InGaSe$_2$ (I222, orthorhombic)
functional: DFT-PBE
atomic volume: 26.9 Å^3/atom

In$_2$S$_2$Te (I4$_1$md, tetragonal)
functional: TPSS
effective mass of electrons: 0.25 m_e

MgCu$_2$SnSe$_4$ (C2/m, monoclinic)
functional: PET-OMAD-S (machine-learned potential)
remark: doubtful: it relaxed to a cell whose proportions differ from the given one's by over 8%
E$_f$: -0.42 eV per atom

SiC$_3$ (P-4m2, tetragonal)
functional: GFN1-xTB (tight binding)
θ$_D$^el: 1349 K

TaVN$_2$ (Amm2, orthorhombic), biaxially strained by -0.8% in the (001) plane
functional: PET-OMat-S (machine-learned potential)
elastic strain energy: 3.201 meV atom⁻¹
mean in-plane stress (negative in compression): -6.626 GPa

TiWNi$_2$Si$_4$ (P2/m, monoclinic)
functional: PET-OMat-S (machine-learned potential)
E$_f$: -0.33 eV per atom

Ge$_2$Si (Imma, orthorhombic), [001]–[100] shear strain: +1.5%
functional: rev-vdW-DF2
effective mass of electrons: 0.12 m_e

SrCaO2 (R-3m)
functional: DFT (LDA)
E$_f$: -3.23 eV per atom

Co3Ir (P4/mmm), on the lattice of Co3Cu
functional: DFT-PBEsol
density of states within about 0.2 eV of the Fermi energy: 1.316 states/eV per atom
average electron speed at the Fermi level: 3.059 10⁵ m/s
spin polarization around the Fermi energy: -17.04 %
maximum local spin moment: 1.559 μB
Drude plasma energy ħω_p averaged over directions: 6.705 eV
ħω_p,ab: 7.019 eV

LaRh3 (R-3m), -1% uniaxial strain along [11-20]
functional: PET-OMat-S (machine-learned potential)
elastic strain energy: 0.724 meV atom⁻¹
tension-positive uniaxial stress: -1.290 GPa

alpha-Sr$_2$CrO$_4$, 6 GPa
functional: DFT-PBEsol
atomic volume: 12.2 Å^3/atom
lab value: Sr2CrO4 (Pna21) at ambient pressure: volume 14.80 Å³/atom (diffraction)

NaMgAs (P4/nmm), -1.2% biaxial strain in the (001) plane
functional: DFT-PBE
(001) out-of-plane strain: 0.716 %

Bi$_2$Ga$_2$Al$_2$Se$_9$ (Pbam, orthorhombic)
functional: HSE06@PBE
calculated electronic band gap: 1.33 eV

TiMo$_4$Cr$_3$N$_8$ (P3m1, trigonal), 8 GPa
functional: LAK
density of states within about 0.4 eV of the Fermi energy: 0.512 states/eV per atom

CoAgSn2 (Pmn21)
functional: DFT-r2SCAN
remark: doubtful: it includes the strain energy of another functional's geometry
E$_f$: 0.26 eV per atom

In4C2Ge (R3m)
functional: SCAN
density of states within about 0.2 eV of the Fermi energy: 0.271 states/eV per atom

Ge$_5$SnN$_8$ (Pm, monoclinic)
functional: DFT-PBE
remark: doubtful
m$_h$* (harmonic average over directions): 2.295 m_e

GaAlP$_2$ (Cm, monoclinic), [010] axis strained by +2.4%, remaining dimensions unchanged
functional: GFN1-xTB (tight binding)
elastic strain energy: 4.668 meV atom⁻¹
tension-positive uniaxial stress: 2.776 GPa

FeSeS (Pmn2$_1$, orthorhombic), biaxially strained by +2.4% in the (100) plane
functional: PBE+rVV10L
atomic volume: 15.5 Å^3/atom

HfWO$_4$ (Pc, monoclinic), biaxially strained by +1.6% in the (010) plane
functional: DFT-PBE
lattice parameter a: 5.144 Å
unit-cell edge length b: 4.996 Å
lattice parameter c: 5.417 Å
D$_{calc}$: 10.41 g/cm^3
mean nearest-neighbor separation: 2.066 Å
minimum first-shell distance around Hf: 2.061 Å

YInGa$_2$N$_4$ (I-4, tetragonal)
functional: DFT-PBEsol
effective mass of electrons: 0.20 m_e

ZrWO$_5$ (I4mm, tetragonal)
functional: optB88-vdW
atomic volume: 19.8 Å^3/atom

InGaB$_2$N$_4$ (Amm2, orthorhombic)
functional: DFT-PBEsol
m$_h$* (harmonic average over directions): 0.497 m_e

4H-zinc sulphide (P6$_3$mc, hexagonal)
functional: Stillinger-Weber (force field)
atomic volume: 19.7 Å^3/atom
lab value: volume 19.81 Å³/atom (4-layer polytype, diffraction)

WMo$_2$GeSi$_5$ (Cm, monoclinic), -3.6% axial strain in the [010] direction
functional: DFT-PBEsol
atomic volume: 13.2 Å^3/atom

ZrTiV$_2$Si$_4$ (Pmm2, orthorhombic)
functional: DFT-PBE
calculated electronic band gap: 0.00 eV

zinc-blende ZnSe (F-43m)
functional: PBE0@PBE
calculated E$_g$^dir: 3.096 eV
lab value: band gap 2.7 eV (bulk)

CdHgCu4Si2Se8 (Pm)
functional: DFT-HSE06
calculated electronic band gap: 1.29 eV

Zn$_3$SeTe$_2$ (P3m1, trigonal), biaxially strained by +1% in the (0001) plane
functional: SevenNet-0 (machine-learned potential)
elastic strain energy: 1.396 meV atom⁻¹
mean in-plane stress (negative in compression): 0.803 GPa

Pd (Fm-3m)
functional: DFT (LDA)
density of states within about 0.2 eV of the Fermi energy: 2.061 states/eV per atom
average electron speed at the Fermi level: 3.061 10⁵ m/s
Hill-averaged shear modulus G$_H$: 57.05 GPa
E$_{VRH}$: 157.8 GPa
single-crystal elastic constant C11: 270.8 GPa
single-crystal elastic constant C12: 203.1 GPa
lab value: shear modulus 44 GPa (ultrasonic pulse-echo overlap), Young's modulus 117 GPa (99.5% purity), C11 221 GPa (fcc, single crystal), C12 176.1 GPa (fcc)

MoAg (Cmmm, orthorhombic), +2% axial strain in the [001] direction
functional: DFT (LDA)
remark: doubtful
average electron speed at the Fermi level: 4.929 10⁵ m/s

Ti$_4$Mo$_2$AlSn (R-3m, rhombohedral)
functional: SevenNet-l3i5 (machine-learned potential)
atomic volume: 16.3 Å^3/atom